{"compound": "Ge3N8Si2Sn", "space_group": "Pm", "system": "uniaxial strain ∥ [100]: -1%", "method": "DFT (PBEsol)", "lattice parameter along the a axis [angstrom]": 7.829, "b-axis length [angstrom]": 3.076, "cell parameter along the c axis [angstrom]": 8.040, "ρ [g/cc]": 4.922, "mean nearest-neighbor separation [angstrom]": 1.798, "shortest bond length from Si to its first coordination sphere [angstrom]": 1.704}
{"compound": "Al2As5In5P2", "space_group": "R3m", "system": "uniaxial strain ∥ [0001]: +1%", "method": "DFT (PBEsol)", "strain-induced change in total energy [meV/atom]": 0.824, "uniaxial stress (tension positive) [GPa]": 1.036}
{"compound": "rock-salt ZnO", "space_group": "Fm-3m", "method": "DFT (r2SCAN)", "remark": "doubtful", "volume per atom [Å3/atom]": 9.8, "observed": "ZnO (P63mc): volume 11.90 Å³/atom (293 K, diffraction)"}
{"compound": "CsCl-type CuZr", "method": "PET-OMat-S (machine-learned potential)", "formation enthalpy [eV per atom]": -0.12}